Within DFT (PBEsol), Al2Co2IrRhTi2 (space group P-4m2) is found to have a net magnetic moment μ of 0.23 μ_B/atom.
Within DSH, CrNaSe2 (space group P-3m1) (pressure: 1.5 GPa) is found to have a net magnetic moment μ of 0.75 μ_B/atom. In the lab, CrNaSe2 (R-3m) at ambient pressure shows a saturation moment per atom of 0.75 μB (single crystal, in a saturating field, 2 K, SQUID magnetometry).
GePu (space group Pnma) (biaxial ε_∥ = +1.5%, (100) plane) was studied in rVV10, where its net magnetic moment μ equals 2.92 μ_B/atom.
Within r2SCAN meta-GGA, C3Si2V (space group Cmc21) (Cmc21 configuration, 44% heteroatomic pairs) is found to have a net magnetic moment μ of 0.17 μ_B/atom.
Within PBE+U, Co2F5K (space group Imma) is found to have a net magnetic moment μ of 0.00 μ_B/atom.
Within OFR2, Pb2FeTaO6 (space group P4/mmm) (-3.6% biaxial strain in the (110) plane) (remark: not the ground state) is found to have a net magnetic moment μ of 0.36 μ_B/atom.
USbS (space group I4/mmm) was studied in DFT (PBEsol), where its net magnetic moment μ equals 0.85 μ_B/atom.
Within PBEsol+SOC, CuFe2Nb3 (space group P4/mmm) is found to have a net magnetic moment μ of 0.31 μ_B/atom.